formula; symmetry; system; experiment; functional; work function [eV]
Ni2Cu5; C2/m; (100) face, d_slab = 11.9 Å; -; PBE; 4.56
CaF2-type cobalt disilicide; -; (110) face, d_slab = 5.6 Å; CoSi2 (Fm-3m): work function = 4.4 eV; PBEsol; 4.95
beta-cobalt; -; (001) face, d_slab = 8.7 Å; Co (fcc, Fm-3m): work function = 5 eV; PBEsol; 4.80
WMo; Cmmm; (010) face, d_slab = 6.7 Å; -; PBE; 4.77
HfWO4; P4/mmm; (101) face, d_slab = 8.6 Å; -; PBEsol; 3.88
TaNbC2; P4/mmm; (110) face, d_slab = 6.7 Å; -; PBEsol; 3.56
orthorhombic iridium monosilicide; -; (001) face, d_slab = 9.4 Å; IrSi (Pnma): work function = 5.08 eV (photoemission in UHV); PBEsol; 4.82
orthorhombic dimolybdenum carbide; -; (010) face, d_slab = 6.0 Å; Mo2C (phase not stated): work function = 4.74 eV; PBEsol; 4.26
Ru2Pt2NiAl5; P4mm; (110) face, d_slab = 6.5 Å; -; r²SCAN; 4.78
HfZrNbS6; Cm; 2D form, layer count 1; -; PBE; 5.41
CoFe; -; (010) slab, ~10 Å thick ({110} of the parent cubic lattice), outermost Fe replaced by Mn; -; PBEsol; 4.95
L10 CoNi; P4/mmm; (110) surface, 3.4 Å film; -; LDA; 4.74